When BiP (bismuth phosphide) [P21/m, no. 11] (P = 0.5 GPa) is calculated with HSE06, the calculated band gap Eg is 0.00 eV. We ran HSE06 on AsSc4SnTe2 [P2/m, no. 10] (remark: without LO-TO splitting) and found that its ω_max(Γ) is 248 cm^-1. We ran PBEsol on Ca3Ga2O6 [I4/mmm, no. 139] (under uniaxial strain of -1% in the [100] direction) and found that its atomic volume is 12.2 A^3/atom. We ran PBEsol on AuInSb4Sn4 [P2, no. 3] and found that its atomic volume is 26.4 A^3/atom. When Mn4AgC2As [P-6m2] is calculated with r²SCAN, the ΔEf is -0.04 eV per atom. We ran MS0 on CoNi2Pt2Ru3 [I4mm, no. 107] and found that its net magnetic moment μ is 0.45 μB per atom. When Sc2FeAl4Sn2 [I4/mmm] is calculated with TM, the atomic volume is 18.5 A^3/atom. We ran HSE06+D3 on C10H10Cl2HgN6O2 [P-1, no. 2] (P = 0.5 GPa) and found that its unit cell dimension a is 3.814 angstrom, its length of lattice vector b is 6.218 angstrom, its unit cell dimension c is 14.68 angstrom, its crystal density is 2.545 g/cm3, its mean NN distance is 1.267 angstrom and its distance from nitrogen to the closest atom in its first coordination shell is 1.008 angstrom. As measured, C10H10Cl2HgN6O2 (P-1) has a = 3.845, b = 6.417, c = 14.854 Å (single crystal, 298 K, single-crystal X-ray diffraction, on the paper's own axes). We ran r²SCAN+SOC on PtSSe3V [P3m1, no. 156] (in the unit cell of TaPtSSe3) and found that its mean density of states in a window of roughly ±0.2 eV centred on EF is 0.435 states/eV per atom, its maximum spin magnetic moment on a single atom is 1.468 μB and its max. abs. orbital moment on a single atom is 0.033 μB. When InSnSb [F-43m] is calculated with PBEsol (remark: without LO-TO splitting), the ω_max(Γ) is 104 cm^-1. We ran r²SCAN on Ga2HfZr [C2, no. 5] and found that its distance from hafnium to the closest atom in its first coordination shell is 2.789 angstrom and its maximum first-shell bond length around hafnium is 2.980 angstrom. We ran WC on LiTi [P4/nmm, no. 129] (remark: doubtful: it includes the strain energy of another functional's geometry) and found that its ΔEf is 0.11 eV per atom. We ran PBEsol on CaCu4O6Pb [P21/m, no. 11] and found that its atomic volume is 13.0 A^3/atom. When FeMnNiPt3 [P4mm, no. 99] (P = 4 GPa) is calculated with PBEsol+DMFT (remark: not the ground state), the largest lasting magnetic moment of any d shell in the paramagnetic regime is 3.539 μB and the highest instantaneous on-site magnetic moment of the d electrons is 3.713 μB. When TiTe2 (titanium ditelluride) [Pa-3, no. 205] is calculated with LDA (VWN), the mean density of states in a window of roughly ±0.4 eV centred on EF is 1.524 states/eV per atom and the spin polarization around the Fermi energy is 30.99 %. We ran HSE06 on α-sodium carbonate and found that its calculated smallest direct gap is 4.985 eV. We ran r²SCAN on AlCsHg2Te4 [I222, no. 23] and found that its crystal density is 5.530 g/cm3, its mean NN distance is 2.811 angstrom, its unit cell dimension a is 7.204 angstrom, its length of lattice vector b is 9.152 angstrom, its unit cell dimension c is 9.759 angstrom and its average of the 4 shortest interatomic distances from the Al site is 2.640 angstrom. When LaSb2O4Cl [P4/mmm] is calculated with r²SCAN, the bulk modulus is 77 GPa. When CoP2O6 (cobalt metaphosphate) [P-31m, no. 162] (in the unit cell of CoAs2O6) is calculated with WC, the maximum spin magnetic moment on a single atom is 2.603 μB. We ran PBEsol on PtNiAl2 [P4/mmm] and found that its mean density of states in a window of roughly ±0.2 eV centred on EF is 0.384 states/eV per atom, its mean Fermi speed is 7.528 10⁵ m/s, its Hill-averaged shear modulus GH is 46.46 GPa, its modulus of elasticity (Hill average) is 128.7 GPa, its ΔE relative to Fm-3m is 21.10 meV atom⁻¹ and its ν (Hill average) is 0.385. When Zr5Mn4Ru [P4/mmm] is calculated with SevenNet-0 (machine-learned potential), the Hill-averaged shear modulus GH is 17.15 GPa, the modulus of elasticity (Hill average) is 49.75 GPa, the elastic stiffness constant C11 is 219.2 GPa, the elastic stiffness constant C12 is 143.6 GPa, the elastic stiffness constant C13 is 142.7 GPa and the elastic stiffness constant C33 is 219.0 GPa. We ran r²SCAN on C2SnTa4Zn [P-6m2, no. 187] and found that its unit cell dimension a is 3.166 angstrom, its unit cell dimension c is 13.78 angstrom, its crystal density is 12.93 g/cm3 and its mean NN distance is 2.359 angstrom. When AlGa2Hf [P4/mmm, no. 123] is calculated with MACE-MPA-0 (machine-learned potential) (remark: without LO-TO splitting), the ω_max(Γ) is 253 cm^-1. When AgSbSr2 [Fm-3m, no. 225] is calculated with WC, the bulk modulus is 39 GPa.